Computed values

Calculations on BiInS2 (P63/mmc, hexagonal) with r²SCAN+rVV10 yield a volume of 25.4 Å3/atom.

With r²SCAN+U, we obtain for ZnFeAl4O8 (F-43m, cubic) a volume of 9.6 Å3/atom.

Calculations on Zn2Pt2SnO8 (Pnnm) with r2SCAN meta-GGA yield a volume of 11.3 Å3/atom.

With r2SCAN meta-GGA, we obtain for PrB2C2 (P4/mbm, tetragonal) a volume of 11.3 Å3/atom. Measurements on it find a volume of 11.07 Å³/atom (diffraction).

Calculations on ScZr2N3 (P63mc, hexagonal) with DFT (PBEsol) yield a volume of 11.6 Å3/atom.

Calculations on LiPo4Te3 (Pbam) (no spin) with r²SCAN+rVV10 yield a volume of 33.4 Å3/atom.

With r2SCAN meta-GGA, we obtain for PdBe4Al (F-43m, cubic) a volume of 9.9 Å3/atom.

With r²SCAN+rVV10, we obtain for CsGe2Cl5 (Pmn21, orthorhombic) a volume of 30.4 Å3/atom.

Calculations on gallium niobate (I41md, tetragonal) with DFT (PBEsol) yield a volume of 10.9 Å3/atom. In the lab, GaNbO4 (C2) shows a volume of 12.59 Å³/atom (diffraction).

With r²SCAN+rVV10, we obtain for TlBi (P-3m1, trigonal) a volume of 33.5 Å3/atom.

Calculations on AgBiTi2O6 (R3, rhombohedral) with HSE06 hybrid DFT yield a volume of 11.9 Å3/atom.

With DFT (PBEsol), we obtain for LiAu (P4/mmm) a volume of 14.4 Å3/atom.